| crystal | symmetry | case | functional | remark | result | measured |
|---|---|---|---|---|---|---|
| Ge$_3$BrI$_5$ | P3m1 | - | r2SCAN+rVV10 | - | volume per atom 34.6 Å3/atom | - |
| wurtzite AlN | P63mc | - | HSE06@PBE | - | calculated E$_{gap}$ 5.54 eV | band gap = 6.3 eV (wurtzite, 298 K) |
| Cd$_5$Zn$_3$S$_7$Se | R3m | - | PET-MAD-S 1.6 (machine-learned potential) | - | G$_H$ 19.85 GPa; Young's modulus E in the Hill approximation 53.81 GPa; C11 91.05 GPa; C12 46.61 GPa; C13 43.11 GPa; C33 113.7 GPa | - |
| Sr$_2$TiPbO$_6$ | P4/mmm | - | SevenNet-l3i5 (machine-learned potential) | - | C44 65.26 GPa | - |
| scheelite SrWO$_4$ | I4$_1$/a | +1.2% [001] uniaxial strain | GGA-PBEsol | - | harmonic mean of the directional hole effective masses 2.401 m_e; energy relative to the unstrained structure 0.431 meV atom⁻¹; σ (uniaxial, tension positive) 0.993 GPa | - |
| Rb$_4$GaVF$_{12}$ | P-3m1 | +3% strain along the [0001] axis, no transverse cell relaxation | HSE06 | - | calculated smallest direct gap 2.908 eV | - |
| Sc2AlN3 | P-3m1 | -1.6% uniaxial strain along [0001] | GGA-PBEsol | without LO-TO splitting | highest-frequency Γ mode without LO–TO splitting 704 cm-1 | - |
| HfTi$_2$Mo$_3$N$_6$ | P3m1 | (0001) in-plane biaxial strain of -0.8% | r²SCAN | - | average DOS within approximately ±0.4 eV of the Fermi level 0.376 states/eV per atom; energy relative to the unstrained structure 2.433 meV atom⁻¹; average in-plane stress (tensile positive) -4.579 GPa | - |
| spinel LiTi2O4 | Fd-3m | +1.5% biaxial strain in the (001) plane, other dimensions held | MACE-MPA-0 (machine-learned potential) | - | energy relative to the unstrained structure 4.320 meV atom⁻¹; average in-plane stress (tensile positive) 4.144 GPa | - |
| InGaO$_3$ | P6$_3$/mmc | - | LDA | - | volume per atom 11.4 Å3/atom | volume = 11.42 Å³/atom (diffraction) |
| WReS$_2$Te$_2$ | P-6m2 | - | PBE+D3(BJ) | - | E$_f$ -0.19 eV/atom | - |
| Ca2ScNbO6 | P4/mmm | - | r²SCAN | - | calculated E$_{gap}$ 1.72 eV | - |
| γ-GaSe | - | - | r²SCAN | - | average electron effective mass 0.14 m_e | GaSe (phase not stated): electron mass = 0.17 m_e (in the basal plane, direct-gap conduction band minimum) |
| HfO2 | Pbca | - | MACE-MPA-0 (machine-learned potential) | - | G$_H$ 72.25 GPa; Young's modulus E in the Hill approximation 190.7 GPa; Voigt-Reuss-Hill Poisson ratio ν$_{VRH}$ 0.320; aggregate compressional wave velocity V$_P$ 5.575 km s⁻¹; speed of sound (shear waves, polycrystal) 2.870 km s⁻¹; Debye temperature from elastic constants 404.0 K | HfO2 (P21/c): shear modulus = 109.2 GPa (powder, sonic resonance at room temperature), Debye temperature = 484 K (polycrystal, from elastic constants, from sonic-resonance elastic moduli); HfO2 (phase not stated): Young's modulus = 220 GPa, Poisson's ratio = 0.2 |
| Ge$_2$TiSiN$_4$ | I-4 | - | PET-OMAD-S (machine-learned potential) | - | volume per atom 12.9 Å3/atom | - |
| ThTi2O6 | C2/m | +3% uniaxial strain along [001], other dimensions held | HSE03 | - | calculated smallest direct gap 4.621 eV | - |